Computed values

Calculations on phosphorus trioxide in R3m, rhombohedral with DFT-LDA (remark: doubtful: it relaxed to a cell whose proportions differ from the given one's by over 8%) yield an E_form of -1.66 eV/atom. Experiment gives P4O6 (P21/m) a formation enthalpy of -1600 kJ/mol (bomb combustion calorimetry).